Relaxed structures from a DFT study of Ge on Zr's site in PbZrO3 (Pbam)

They can include metastable forms and reference structures, such as a clean host or a free molecule. Learned potentials proposed many of the starting structures, and made any amorphous part.

A periodic cell (GeO48Pb16Zr15, charge +2), relaxed in HSE06 with forces of up to 0.13 eV/Å left:
80
Lattice="-5.9157 0 8.2202 5.9157 0 8.2202 0 11.8259 0" pbc="T T T"
O -0.095 8.897 1.767
O 0.338 2.973 1.982
Zr -1.446 7.424 2.026
Ge 1.177 4.613 2.145
O -0.175 5.772 2.229
O 0.009 0.002 2.355
Pb -1.81 4.491 3.917
O 1.533 4.189 3.967
Pb 1.168 1.704 4.066
O -1.693 7.663 4.092
O 1.337 10.001 4.09
O -1.329 1.825 4.152
Pb -1.052 10.464 4.157
Pb 1.755 7.424 4.304
O 2.905 5.904 5.839
O -3.085 5.982 5.79
O -0.019 11.766 5.849
O 0.001 5.921 5.964
O 3.023 0.003 6.064
O -2.916 0.125 6.116
Zr 1.399 4.478 6.143
Zr -1.444 7.358 6.118
Zr 1.598 10.407 6.143
Zr -1.436 1.559 6.241
O 3.205 3.112 6.188
Zr -4.258 10.455 6.17
O 0.333 2.73 6.264
O 2.781 8.696 6.266
O -0.14 8.913 6.378
O -3.058 8.786 6.479
O -2.517 3.342 6.827
O -0.982 1.085 8.215
O 4.763 1.398 8.248
Pb 1.355 1.519 8.17
Pb 4.157 4.396 8.173
O 1.742 4.568 8.183
O -1.867 6.713 8.166
O 4.153 7.034 8.199
Pb 1.763 7.509 8.221
Pb -4.288 7.649 8.192
Pb -1.095 10.332 8.159
Pb 4.854 10.31 8.167
O -4.659 10.544 8.222
O 1.268 10.595 8.207
Pb -4.638 1.799 8.338
O -4.382 4.562 8.414
Pb -2.16 4.637 8.624
O -2.466 3.066 9.954
O -3.044 8.722 9.952
O -0.045 8.719 9.98
O 2.861 8.765 9.988
O 0.427 2.587 10.137
O -0.404 5.486 10.071
O 3.233 3.179 10.157
Zr 1.372 4.404 10.229
Zr -1.377 1.343 10.26
Zr 4.383 1.476 10.296
Zr -1.469 7.407 10.266
Zr -4.318 10.409 10.281
Zr 1.615 10.367 10.288
O -2.924 0.016 10.376
O 2.95 0.073 10.354
O -3.223 5.701 10.417
O 2.775 5.962 10.572
O -0.04 11.586 10.601
Pb 1.214 1.636 12.337
O -1.211 1.728 12.312
Pb -1.919 4.383 12.278
O -1.628 7.459 12.262
O 1.442 10.012 12.346
O 1.579 4.082 12.354
Pb 1.815 7.422 12.351
Pb -1.04 10.395 12.448
O -0.028 11.702 14.109
O -0.066 5.804 14.327
Zr -1.463 1.489 14.382
Zr 1.426 4.507 14.392
Zr -1.41 7.34 14.377
O 0.362 2.732 14.53
O -0.121 8.899 14.6

A periodic cell (GeO48Pb16Zr15, charge +1, net moment 1 μB), relaxed in HSE06:
80
Lattice="-5.9157 0 8.2202 5.9157 0 8.2202 0 11.8259 0" pbc="T T T"
O -0.115 8.918 1.779
O 0.357 2.988 1.96
Zr -1.422 7.386 2.043
Ge 1.259 4.606 2.112
O -0.085 5.795 2.198
O 0.023 0.017 2.358
Pb -1.787 4.435 3.933
Pb 1.156 1.698 4.01
O 1.548 4.195 3.963
O -1.298 1.816 4.119
O -1.664 7.658 4.103
O 1.343 9.989 4.095
Pb 1.794 7.416 4.238
Pb -1.056 10.422 4.17
O 2.92 5.9 5.838
O -0.005 11.761 5.838
O -3.029 5.936 5.852
O 0.018 5.926 5.988
O -2.899 0.034 6.05
Zr 1.409 4.473 6.141
Zr -1.423 7.345 6.145
O 3.034 11.802 6.061
Zr -1.477 1.515 6.192
Zr 4.423 1.487 6.163
O 3.158 3.089 6.231
Zr -4.293 10.414 6.17
Zr 1.592 10.403 6.15
O 0.266 2.77 6.294
O 2.764 8.695 6.32
O -3.1 8.743 6.43
O -0.165 8.944 6.383
O -2.719 3.14 6.592
O -1.05 1.125 8.208
O 4.75 1.374 8.243
Pb 1.275 1.58 8.17
Pb 4.147 4.376 8.19
O 1.741 4.6 8.195
O -1.803 6.871 8.214
O 4.153 7.042 8.207
Pb 1.784 7.508 8.209
Pb -4.203 7.561 8.232
Pb -1.106 10.303 8.165
Pb 4.837 10.261 8.189
O -4.672 10.558 8.216
O 1.248 10.595 8.213
Pb -4.657 1.794 8.31
O -4.329 4.568 8.393
Pb -2.068 4.522 8.475
O -2.591 3.047 10.034
O -3.083 8.724 9.984
O 2.847 8.743 10.013
O -0.09 8.836 10.002
O 0.347 2.682 10.112
O 3.241 3.157 10.151
Zr -1.42 1.362 10.262
Zr 4.368 1.444 10.278
Zr 1.389 4.451 10.262
O -0.174 5.734 10.333
Zr -1.421 7.403 10.28
Zr -4.326 10.389 10.276
Zr 1.594 10.351 10.285
O 2.956 0.043 10.375
O -3.162 5.729 10.441
O -2.921 11.823 10.389
O 2.885 5.927 10.589
O -0.003 11.676 10.626
Pb -1.92 4.387 12.223
Pb 1.171 1.593 12.342
O -1.243 1.751 12.316
O -1.678 7.551 12.292
O 1.404 9.984 12.338
O 1.611 4.086 12.351
Pb 1.848 7.414 12.375
Pb -1.057 10.393 12.432
O -0.005 11.745 14.062
O -0.031 5.851 14.299
Zr 1.427 4.476 14.37
Zr -1.408 7.335 14.377
O 0.279 2.764 14.54
O -0.161 8.939 14.59

A periodic cell (GeO48Pb16Zr15), relaxed in HSE06:
80
Lattice="-5.9157 0 8.2202 5.9157 0 8.2202 0 11.8259 0" pbc="T T T"
O -0.172 8.962 1.811
O 0.34 3.031 1.958
Ge 1.324 4.611 2.068
Zr -1.417 7.354 2.051
O -0.004 5.849 2.154
O 0.037 0.088 2.319
Pb 1.142 1.718 3.913
Pb -1.817 4.365 3.93
O 1.554 4.235 3.97
O -1.295 1.833 4.098
Pb 1.815 7.365 4.124
O -1.662 7.647 4.106
O 1.31 10.03 4.109
Pb -1.08 10.321 4.27
O 2.9 5.943 5.869
O -0.03 11.777 5.891
O -2.996 5.924 5.964
O 0.015 5.925 6.033
O -2.908 11.81 6.012
Zr 1.419 4.475 6.132
O 3.019 11.82 6.067
Zr -1.52 1.493 6.159
Zr 4.397 1.502 6.171
Zr -1.416 7.32 6.177
Zr -4.341 10.408 6.174
Zr 1.587 10.422 6.153
O 0.2 2.823 6.327
O 3.128 3.097 6.253
O -3.164 8.726 6.308
O -0.216 9.002 6.319
O 2.772 8.754 6.382
O -2.812 3.054 6.454
Pb -1.127 10.28 8.137
O -1.148 1.206 8.222
Pb 1.18 1.639 8.172
Pb 4.125 4.346 8.226
O 1.737 4.591 8.202
O 4.155 7.101 8.21
O -1.775 7.162 8.225
Pb -4.136 7.488 8.238
Pb 1.82 7.511 8.185
Pb 4.796 10.192 8.197
O -4.685 10.54 8.211
O 1.2 10.58 8.22
O 4.708 1.407 8.252
Pb -4.7 1.823 8.321
Pb -1.903 4.365 8.372
O -4.264 4.559 8.393
O 2.807 8.733 10.041
O -0.154 8.937 10.049
O 0.258 2.774 10.097
O -3.159 8.716 10.086
O -2.696 3.034 10.171
O 3.209 3.133 10.169
Zr -1.498 1.391 10.276
Zr 4.324 1.39 10.278
Zr 1.383 4.488 10.275
Zr -1.417 7.415 10.263
Zr 1.544 10.336 10.284
Zr -4.369 10.38 10.283
O 2.929 0.013 10.393
O -0.114 5.836 10.361
O -2.926 11.792 10.41
O -3.136 5.798 10.476
O 2.948 5.894 10.534
O 0.017 11.767 10.664
Pb -1.922 4.337 12.134
Pb 1.126 1.531 12.32
O -1.263 1.791 12.332
O 1.617 4.152 12.349
O -1.694 7.609 12.304
O 1.339 9.97 12.331
Pb 1.859 7.47 12.439
Pb -1.096 10.378 12.42
O 0 11.802 14.031
O 0.004 5.905 14.326
Zr 1.431 4.465 14.379
Zr -1.421 7.321 14.362
O 0.207 2.822 14.59
O -0.207 8.98 14.566

A periodic cell (GeO48Pb16Zr15, charge -1, net moment 1 μB), relaxed in HSE06 with forces of up to 0.24 eV/Å left:
80
Lattice="-5.9157 0 8.2202 5.9157 0 8.2202 0 11.8259 0" pbc="T T T"
O -0.161 8.976 1.811
O 0.181 2.68 1.948
Zr -1.436 7.413 2.067
Ge 1.362 4.752 2.179
O 0.01 5.96 2.278
O -0.045 11.765 2.386
Pb 1.117 1.705 3.845
O 1.577 4.212 4.046
O -1.354 1.741 4.111
Pb -1.853 4.474 4.051
O -1.65 7.738 4.107
O 1.326 10.023 4.114
Pb -1.101 10.449 4.13
Pb 1.829 7.442 4.174
O -2.939 5.91 5.741
O 2.915 5.966 5.902
O -0.036 11.765 5.891
O 0 5.93 6.03
O -2.914 11.803 6.043
Zr 1.413 4.482 6.145
Zr 1.566 10.429 6.145
O 3.02 11.811 6.056
Zr -1.523 1.485 6.155
Zr 4.397 1.49 6.155
Zr -1.415 7.37 6.157
Zr -4.345 10.401 6.178
O -3.179 8.704 6.335
O 0.186 2.84 6.354
O -2.799 3.064 6.404
O 3.123 3.085 6.356
O 2.775 8.762 6.385
O -0.162 8.965 6.409
Pb -1.125 10.274 8.145
O -1.143 1.184 8.224
O 4.722 1.204 8.216
Pb 1.199 1.602 8.161
Pb 4.11 4.364 8.204
O 1.75 4.684 8.212
O -4.11 4.852 8.152
O -1.805 7.113 8.212
O 4.179 7.098 8.218
Pb -4.159 7.426 8.232
Pb 1.809 7.504 8.152
Pb 4.774 10.276 8.213
O -4.711 10.62 8.215
O 1.203 10.631 8.223
Pb -4.749 1.706 8.317
Pb -1.87 4.366 8.281
O 3.159 3.1 10.05
O 2.805 8.745 10.023
O -0.15 8.935 10.019
O 0.3 2.742 10.099
O -2.559 3.092 10.147
O -3.128 8.752 10.078
Zr -1.496 1.385 10.264
Zr 4.339 1.454 10.259
Zr 1.395 4.471 10.271
Zr -1.429 7.409 10.263
Zr 1.542 10.347 10.282
Zr -4.369 10.364 10.276
O -2.999 0.039 10.395
O -0.127 5.816 10.39
O 2.923 11.816 10.415
O -3.095 5.948 10.602
O 2.957 5.897 10.604
O 0.011 11.773 10.664
Pb -1.871 4.334 12.094
Pb 1.154 1.5 12.257
O -1.265 1.813 12.334
O 1.636 4.091 12.312
O -1.66 7.686 12.319
O 1.335 9.992 12.337
Pb 1.841 7.432 12.424
Pb -1.092 10.346 12.447
O 0.013 11.818 14.026
O 0.056 5.973 14.245
Zr 1.42 4.462 14.381
Zr -1.408 7.345 14.371
O -0.221 9.029 14.554
O 0.162 2.872 14.664

A periodic cell (GeO48Pb16Zr15, charge -2), relaxed in HSE06 with forces of up to 0.11 eV/Å left:
80
Lattice="-5.9157 0 8.2202 5.9157 0 8.2202 0 11.8259 0" pbc="T T T"
O -0.141 8.972 1.778
O 0.202 2.428 1.956
Zr -1.435 7.449 2.091
Ge 1.297 4.763 2.19
O -0.128 11.647 2.397
O 0.031 6.177 2.642
Pb 1.14 1.641 3.858
Pb -1.791 4.518 4.023
O -1.387 1.663 4.114
O 1.654 4.145 4.117
Pb 1.748 7.397 4.129
O -1.702 7.88 4.122
O 1.33 10.032 4.128
Pb -1.166 10.483 4.158
O -2.875 5.906 5.586
O 2.955 5.95 5.918
O -0.027 11.774 5.926
O 0.017 5.952 5.977
Zr -1.537 1.488 6.147
Zr 1.415 4.473 6.15
Zr -1.425 7.388 6.14
Zr 1.562 10.408 6.145
O -2.918 11.784 6.06
O 3.016 11.807 6.056
Zr 4.401 1.482 6.15
Zr -4.369 10.387 6.19
O 0.167 2.851 6.368
O -2.81 3.051 6.382
O 3.114 3.064 6.427
O -3.21 8.681 6.367
O 2.803 8.779 6.444
O -0.155 8.962 6.421
O -3.948 5.019 7.947
Pb 1.19 1.558 8.14
Pb -1.138 10.273 8.143
O 4.719 1.14 8.197
O -1.162 1.172 8.225
Pb 4.129 4.337 8.169
Pb -1.822 4.377 8.239
O 1.779 4.712 8.211
O -1.797 7.109 8.194
O 4.214 7.089 8.244
Pb -4.171 7.389 8.208
Pb 1.832 7.487 8.16
Pb 4.74 10.278 8.234
O -4.728 10.685 8.219
O 1.187 10.652 8.228
Pb -4.739 1.603 8.289
O 3.179 3.094 10.001
O 2.774 8.758 10.018
O -0.169 8.957 10.006
O 0.312 2.726 10.095
O -2.523 3.134 10.111
O -3.105 8.781 10.098
Zr -1.526 1.404 10.255
Zr 4.335 1.432 10.253
Zr 1.408 4.452 10.258
Zr -1.44 7.401 10.276
Zr -4.399 10.347 10.287
Zr 1.504 10.338 10.28
O -3.085 0.109 10.39
O -0.09 5.83 10.365
O 2.874 11.809 10.438
O 2.986 5.893 10.628
O -3.046 6.007 10.682
O -0.036 11.773 10.664
Pb -1.879 4.349 12.085
Pb 1.151 1.472 12.218
O -1.304 1.808 12.328
O 1.646 4.073 12.275
O -1.554 7.724 12.331
O 1.306 10 12.345
Pb 1.817 7.421 12.392
Pb -1.115 10.305 12.45
O 0.022 0.015 14.018
O 0.1 6.013 14.226
Zr 1.431 4.448 14.329
Zr -1.405 7.35 14.367
O -0.228 9.06 14.581
O 0.134 2.906 14.678

A periodic cell (GeO48Pb16Zr15, charge +1, net moment 1 μB), relaxed in HSE06:
80
Lattice="-5.9157 0 8.2202 5.9157 0 8.2202 0 11.8259 0" pbc="T T T"
O -0.139 8.948 1.803
O 0.373 3.007 1.946
Zr -1.431 7.389 2.043
Ge 1.274 4.625 2.108
O -0.082 5.813 2.211
O 0.002 0.045 2.359
Pb -1.789 4.424 3.941
Pb 1.144 1.707 3.973
O 1.543 4.201 3.972
O -1.317 1.842 4.116
O -1.671 7.676 4.111
O 1.324 10.029 4.098
Pb -1.054 10.397 4.149
Pb 1.78 7.325 4.162
O 2.879 5.954 5.841
O -3.057 5.968 5.87
O -0.047 11.766 5.862
O -2.947 0.066 6.047
O -0.016 5.909 5.995
O 3.002 0.005 6.072
Zr 1.404 4.473 6.148
Zr -1.434 7.348 6.143
Zr -1.482 1.494 6.183
Zr 4.399 1.498 6.163
Zr -4.314 10.411 6.175
Zr 1.58 10.402 6.151
O 0.249 2.784 6.305
O 3.15 3.115 6.259
O 2.796 8.758 6.389
O -0.165 8.942 6.405
O -3.085 8.781 6.47
O -2.722 3.167 6.592
Pb -1.13 10.301 8.147
O -1.084 1.161 8.217
O 4.735 1.379 8.25
Pb 1.25 1.574 8.167
Pb 4.145 4.376 8.201
O 1.736 4.625 8.203
O -1.815 6.856 8.225
O 4.155 7.054 8.215
Pb -4.195 7.533 8.221
Pb 1.781 7.514 8.188
Pb 4.805 10.26 8.188
O -4.704 10.604 8.219
O 1.223 10.628 8.221
Pb -4.694 1.752 8.307
Pb -2.048 4.486 8.387
O -4.292 4.643 8.409
O -3.089 8.752 9.969
O 2.829 8.755 10.024
O -0.116 8.861 9.998
O 0.33 2.706 10.114
O -2.576 3.119 10.055
O 3.234 3.172 10.156
Zr -1.441 1.383 10.264
Zr 4.335 1.435 10.284
Zr 1.384 4.455 10.266
Zr -1.431 7.402 10.281
Zr 1.56 10.347 10.283
Zr -4.335 10.393 10.272
O -2.955 0.037 10.389
O 2.925 0.049 10.388
O -0.16 5.767 10.376
O -3.197 5.82 10.534
O 2.881 5.946 10.605
O -0.016 11.718 10.652
Pb -1.909 4.381 12.191
Pb 1.148 1.552 12.346
O -1.279 1.794 12.321
Pb 1.834 7.39 12.34
O -1.689 7.595 12.295
O 1.374 9.996 12.341
O 1.604 4.104 12.36
Pb -1.077 10.391 12.439
O -0.022 11.777 14.048
O -0.054 5.865 14.302
Zr 1.399 4.49 14.363
Zr -1.432 7.355 14.373
O 0.259 2.786 14.571
O -0.17 8.962 14.59

A periodic cell (GeO48Pb16Zr15, charge +4), relaxed in DD-RSH-CAM with forces of up to 0.11 eV/Å left:
80
Lattice="-5.9157 0 8.2202 5.9157 0 8.2202 0 11.8259 0" pbc="T T T"
O 0.028 2.969 1.77
O -0.131 8.968 1.941
Ge 1.205 4.255 2
O 0.173 5.8 2.052
Zr -1.271 7.223 2.064
O 0.134 0.112 2.259
O 1.441 4.313 3.824
O -1.394 1.76 4.137
Pb -1.827 4.136 4.149
Pb 1.766 7.072 4.07
O -1.578 7.533 4.106
O 1.251 10.17 4.144
Pb -1.069 10.09 4.198
Pb 1.088 1.231 4.291
O 3.075 5.77 5.539
O -0.08 0.018 5.977
O -3.205 0.112 6.02
O 2.814 0.092 6.038
O 3.006 3.071 5.959
O 0.112 5.963 6.036
Zr -1.649 1.384 6.193
Zr 4.298 1.454 6.165
Zr -1.382 7.291 6.181
Zr -4.382 10.265 6.182
Zr 1.603 10.281 6.194
O -2.782 3.115 6.336
Zr 1.353 4.411 6.263
O -2.93 5.877 6.35
O -3.077 8.796 6.32
O -0.205 9.016 6.261
O 0.116 2.85 6.374
O 2.795 8.682 6.365
Pb -1.93 4.37 8.139
Pb -4.089 7.409 8.113
Pb -1.155 10.141 8.111
O 4.652 1.3 8.154
Pb 1.069 1.584 8.173
O 1.735 4.559 8.197
O 4.237 7.226 8.207
O 1.214 10.499 8.239
O -1.344 1.297 8.297
Pb -4.799 1.611 8.285
O -1.579 7.354 8.298
Pb 1.889 7.429 8.332
O -4.645 10.605 8.256
Pb 4.857 10.153 8.358
Pb 4.173 4.374 8.539
O -4.207 4.532 8.488
O 0.106 2.893 10.043
O -3.158 8.623 10.145
O 3.122 3.067 10.204
O 2.757 8.664 10.194
O -0.258 9.237 10.17
Zr 1.65 10.378 10.234
Zr 4.393 1.383 10.298
Zr -1.482 1.541 10.3
O -2.972 3.047 10.325
Zr 1.401 4.467 10.312
O 3.12 5.804 10.299
Zr -1.322 7.434 10.309
Zr -4.293 10.268 10.334
O 0.306 6.185 10.407
O 3.01 11.794 10.382
O 0.07 0.107 10.74
O -2.554 11.478 10.864
O -2.456 5.847 11.013
Pb -0.959 10.384 11.984
Pb 1.843 7.482 12.155
O -1.293 2.277 12.318
Pb -2.336 4.141 12.264
O 1.258 9.958 12.314
O 1.658 4.293 12.379
O -1.398 8.308 12.379
Pb 1.207 1.496 12.475
O -0.351 11.705 13.625
O 0.021 5.949 14.324
Zr 1.347 4.472 14.392
Zr -1.357 7.448 14.38
O 0.253 2.723 14.569
O -0.065 8.937 14.785

A periodic cell (GeO48Pb16Zr15, charge +3, net moment 1 μB), relaxed in DD-RSH-CAM:
80
Lattice="-5.9157 0 8.2202 5.9157 0 8.2202 0 11.8259 0" pbc="T T T"
O 0.442 2.653 1.958
O -0.268 9.082 2.007
O 0.282 6.405 2.121
O -0.009 5.159 2.155
O 0.048 11.786 2.467
Pb -1.867 4.327 3.797
O 1.794 4.4 3.876
Pb -1.087 10.37 3.984
Pb 1.121 1.348 4.079
O -1.272 1.752 4.12
O -1.729 7.434 4.139
Pb 1.842 7.699 4.115
O 1.351 10.039 4.119
O 0.011 11.785 5.909
Zr 1.425 4.456 6.012
O 3.046 11.807 6.01
Zr -1.522 1.513 6.15
O 3.196 3.123 6.122
Zr 4.427 1.447 6.178
O 0.208 2.858 6.239
O 0.072 5.939 6.179
Zr -1.405 7.352 6.151
O -3.148 8.695 6.223
O 2.758 8.708 6.186
Zr -4.288 10.424 6.181
Zr 1.6 10.443 6.16
O -2.873 11.818 6.197
O 2.957 5.908 6.338
O -2.949 5.831 6.406
O -0.128 8.917 6.381
O -2.857 3.052 6.458
Pb 1.744 7.414 7.816
Pb -4.715 1.533 8.04
Pb 4.046 4.438 8.049
Pb -1.753 4.5 8.049
Pb -1.082 10.319 7.994
Pb -4.098 7.289 8.095
Pb 4.814 10.103 8.125
O -1.126 1.335 8.232
O 4.745 1.316 8.228
Pb 1.192 1.838 8.187
O 1.661 4.316 8.158
O 4.246 7.516 8.204
O -4.696 10.446 8.227
O 1.26 10.527 8.205
O -1.748 7.27 8.292
O -3.9 4.781 8.852
Zr -1.51 1.354 10.24
Zr 4.42 1.427 10.249
O 0.287 2.809 10.223
Zr 1.36 4.589 10.192
Zr 4.261 7.553 10.247
O -0.14 9.095 10.169
Zr -4.331 10.32 10.247
Zr 1.552 10.462 10.235
O 3.229 3.072 10.27
O 3.047 5.824 10.275
O -0.095 5.914 10.262
Zr -1.28 7.577 10.264
O -3.188 8.592 10.287
O 2.721 8.794 10.35
O -2.916 11.768 10.345
O 3.007 0.026 10.416
O -2.716 3.019 10.381
Ge -4.288 3.933 10.351
O 0.065 0.047 10.644
Pb 1.205 1.586 12.068
O -1.198 1.771 12.344
Pb -1.691 4.081 12.316
O 1.631 4.326 12.314
O -1.705 7.389 12.298
Pb 1.793 7.755 12.417
O 1.357 10.1 12.36
Pb -1.033 10.422 12.492
O 0.044 11.819 14.174
Zr 1.458 4.437 14.272
Zr -1.352 7.32 14.338
O -0.18 8.992 14.42
O 0.055 5.894 14.505
O 0.191 2.898 14.652

A periodic cell (GeO48Pb16Zr15, charge +2), relaxed in DD-RSH-CAM with forces of up to 0.12 eV/Å left:
80
Lattice="-5.9157 0 8.2202 5.9157 0 8.2202 0 11.8259 0" pbc="T T T"
O -0.094 8.894 1.836
O 0.401 2.984 2.03
Zr -1.426 7.44 2.003
O 0.054 0.01 2.224
Ge 1.138 4.625 2.178
O -0.21 5.746 2.218
Pb -1.853 4.499 3.816
O 1.5 4.209 4.012
Pb 1.162 1.793 4.052
O -1.722 7.581 4.091
O 1.375 10.067 4.087
O -1.232 1.705 4.155
Pb -0.986 10.383 4.272
Pb 1.719 7.56 4.36
O -3.132 5.982 5.844
O 2.878 5.883 5.881
O -0.038 5.897 6.045
O -0.004 11.673 5.992
Zr 1.364 4.519 6.146
Zr -1.481 7.324 6.107
Zr 1.664 10.466 6.142
O 3.089 11.818 6.1
O -2.848 0.089 6.166
Zr -1.438 1.601 6.247
O 0.336 2.719 6.241
O 3.21 3.089 6.202
O 2.752 8.684 6.172
O -0.157 8.872 6.217
Zr -4.211 10.484 6.164
O -3.036 8.795 6.468
O -2.542 3.298 6.795
Pb 4.913 10.281 8.102
Pb -1.033 10.449 8.065
O -0.95 1.127 8.199
Pb 1.35 1.699 8.174
Pb 4.087 4.25 8.208
O 1.679 4.365 8.205
O -1.871 6.671 8.202
O 4.143 7.229 8.199
Pb 1.729 7.717 8.238
Pb -4.271 7.763 8.192
O 1.36 10.289 8.195
O -4.629 10.358 8.205
O 4.739 1.566 8.257
Pb -4.639 1.894 8.333
O -4.429 4.494 8.364
Pb -2.267 4.633 8.579
O -2.402 3.046 9.863
O -3.051 8.717 9.964
O -0.03 8.7 10.071
O 2.807 8.699 10.142
O 0.438 2.598 10.18
O 3.273 3.138 10.221
Zr 1.3 4.466 10.243
O -0.372 5.567 10.179
O -2.903 0.021 10.288
O 2.967 0.037 10.318
Zr -1.36 1.33 10.253
Zr 4.392 1.4 10.301
Zr -1.459 7.432 10.284
Zr -4.305 10.445 10.273
Zr 1.617 10.383 10.301
O -3.252 5.595 10.384
O -0.018 11.57 10.472
O 2.789 5.897 10.557
O -1.16 1.628 12.307
Pb 1.218 1.741 12.309
O 1.542 4.098 12.338
Pb -1.967 4.502 12.297
O -1.71 7.411 12.267
Pb 1.834 7.467 12.257
O 1.429 10.069 12.362
Pb -0.974 10.395 12.506
O -0.009 11.674 14.238
O -0.14 5.784 14.289
Zr -1.431 1.516 14.377
Zr 1.374 4.554 14.365
Zr -1.436 7.325 14.388
O 0.356 2.734 14.477
O -0.169 8.907 14.521

A periodic cell (GeO48Pb16Zr15, charge +1, net moment 1 μB), relaxed in DD-RSH-CAM:
80
Lattice="-5.9157 0 8.2202 5.9157 0 8.2202 0 11.8259 0" pbc="T T T"
O -0.134 8.925 1.88
O 0.398 3.017 2.029
Zr -1.426 7.386 2.047
Ge 1.213 4.636 2.119
O 0.087 0.073 2.166
O -0.118 5.79 2.181
Pb -1.837 4.415 3.817
Pb 1.141 1.792 3.967
O 1.558 4.236 3.983
O -1.239 1.714 4.108
O -1.7 7.588 4.108
O 1.351 10.072 4.1
Pb 1.792 7.543 4.31
Pb -1.038 10.239 4.346
O -3.025 5.909 5.942
O 2.9 5.901 5.976
O -0.022 11.664 6.044
Zr 1.412 4.495 6.124
O 0.012 5.907 6.059
Zr 1.66 10.464 6.144
O -2.821 11.806 6.149
O 3.098 11.795 6.082
Zr -1.482 1.563 6.188
O 0.266 2.758 6.232
O 3.149 3.061 6.236
Zr -1.45 7.266 6.164
O 2.728 8.688 6.201
O -0.223 8.931 6.2
Zr -4.271 10.46 6.173
O -3.121 8.727 6.338
O -2.753 3.095 6.536
Pb -1.044 10.451 7.992
O -1.044 1.207 8.207
O 4.717 1.607 8.249
Pb 1.267 1.763 8.172
Pb 4.082 4.196 8.221
O 1.666 4.355 8.209
O -1.808 6.942 8.239
O 4.174 7.342 8.204
Pb -4.175 7.695 8.223
Pb 1.814 7.674 8.206
Pb 4.873 10.115 8.178
O -4.636 10.3 8.208
O 1.327 10.288 8.193
Pb -4.664 1.906 8.318
O -4.369 4.461 8.375
Pb -2.131 4.577 8.522
O -2.517 3.049 10.056
O -3.096 8.717 10.058
O -0.052 8.807 10.149
O 0.366 2.684 10.192
O 3.261 3.112 10.216
O 2.806 8.696 10.158
Zr -1.398 1.312 10.258
Zr 4.364 1.346 10.276
Zr 1.337 4.509 10.256
O -0.262 5.695 10.302
Zr -1.425 7.473 10.283
Zr 1.576 10.349 10.29
Zr -4.337 10.432 10.286
O -2.911 11.822 10.324
O 2.96 11.822 10.298
O -3.187 5.643 10.362
O 2.889 5.873 10.482
O 0.023 11.664 10.523
Pb -1.934 4.425 12.114
O -1.204 1.684 12.312
Pb 1.178 1.72 12.291
O 1.6 4.127 12.329
O -1.737 7.454 12.294
Pb 1.862 7.561 12.374
O 1.414 10.035 12.357
Pb -1.012 10.378 12.528
O 0.017 11.733 14.167
O -0.029 5.854 14.321
Zr -1.46 1.514 14.37
Zr 1.427 4.502 14.365
Zr -1.411 7.278 14.368
O 0.277 2.779 14.477
O -0.213 8.95 14.47

A periodic cell (GeO48Pb16Zr15), relaxed in DD-RSH-CAM:
80
Lattice="-5.9157 0 8.2202 5.9157 0 8.2202 0 11.8259 0" pbc="T T T"
O -0.204 9.001 2.039
O 0.311 3.073 2.127
Ge 1.279 4.642 2.053
O -0.013 5.865 2.139
Zr -1.441 7.349 2.056
O 0.092 0.107 2.288
Pb -1.765 4.307 3.712
Pb 1.137 1.736 3.845
O 1.595 4.375 4.005
Pb 1.786 7.634 3.959
O -1.265 1.712 4.108
O -1.71 7.465 4.141
O 1.309 10.098 4.114
Pb -1.044 10.25 4.17
O 3.024 0.001 6.114
Zr 1.39 4.465 6.069
Zr 1.624 10.455 6.144
O -0.07 11.677 6.085
Zr -1.532 1.524 6.152
Zr 4.425 1.481 6.155
O 0.194 2.82 6.237
O 3.119 3.083 6.24
O 0.058 5.953 6.213
Zr -1.423 7.295 6.169
O -3.166 8.728 6.249
O 2.727 8.697 6.209
O -0.233 8.969 6.207
Zr -4.346 10.466 6.18
O -2.858 11.78 6.183
O -2.864 3.02 6.439
O -3.005 5.9 6.413
O 2.931 5.896 6.432
Pb 1.815 7.46 7.92
Pb -1.115 10.361 7.853
Pb 4.072 4.37 7.951
Pb -4.079 7.518 8.049
O -1.133 1.357 8.224
Pb 1.211 1.842 8.154
O 1.603 4.262 8.222
O 4.234 7.555 8.236
Pb 4.803 10 8.182
O -4.664 10.293 8.233
O 1.263 10.303 8.209
O 4.697 1.532 8.255
Pb -4.731 1.961 8.279
Pb -2.007 4.411 8.313
O -1.716 7.436 8.259
O -4.368 4.346 8.43
Zr -1.488 1.367 10.242
Zr 4.322 1.355 10.244
O -2.687 2.977 10.247
Zr 1.548 10.331 10.234
O 0.276 2.755 10.26
O 3.166 3.044 10.321
Zr 1.374 4.535 10.253
O -3.125 5.687 10.305
O -0.151 5.822 10.311
O 2.989 5.829 10.325
Zr -1.4 7.455 10.263
O -3.188 8.684 10.324
O 2.79 8.717 10.35
Zr -4.357 10.419 10.258
O 2.956 11.794 10.322
O -0.124 8.92 10.368
O -2.891 11.761 10.368
O 0.058 11.764 10.652
Pb -1.931 4.338 11.95
Pb 1.128 1.621 12.178
O -1.238 1.682 12.335
O 1.651 4.302 12.348
O -1.779 7.346 12.332
Pb 1.823 7.723 12.288
Pb -1.026 10.428 12.336
O 1.38 10.07 12.369
O 0.006 11.789 14.144
Zr 1.427 4.48 14.328
Zr -1.397 7.327 14.33
O -0.037 5.871 14.471
O -0.184 8.944 14.472
O 0.176 2.869 14.557
